DFT results

Q: What does r2SCAN+rVV10 give for Er6YS8 (Fm-3m)?
A: The average volume per atom is 21.2 A^3/atom.

Q: What does r2SCAN meta-GGA give for Fe2Ni8Ge (C2/m)?
A: The average volume per atom is 11.0 A^3/atom.

Q: What does OFR2 give for Co (Fm-3m)?
A: The average volume per atom is 10.5 A^3/atom.
In experiments on it, the volume is 11.13 Å³/atom (diffraction).

Task: estimate the r2SCAN+rVV10 result for Ag2SO3 (P21/c).
Answer: average volume per atom 14.2 A^3/atom
Experimentally, it has a volume of 14.69 Å³/atom (diffraction).

Q: What does vdW-DF3-opt2 give for Ta2NbMoTe8 (Imm2)?
A: The average volume per atom is 25.9 A^3/atom.

Q: What does HSE06 hybrid DFT give for Ca2TiO4 (Pbca)?
A: The average volume per atom is 12.3 A^3/atom.

Task: estimate the r2SCANh result for Sr6YAl(BO3)6 (R-3).
Answer: average volume per atom 12.1 A^3/atom

Task: estimate the r2SCAN meta-GGA result for CaBe2Ge2-type SrPd2Sb2.
Answer: average volume per atom 23.5 A^3/atom